Simulation summary

* Li$_3$YIn$_4$ [Fmm2]: r²SCAN volume per atom 22.4 Å3/atom
* D022 VNi$_3$: r²SCAN volume per atom 10.8 Å3/atom; vs observed: volume 11.31 Å³/atom (diffraction)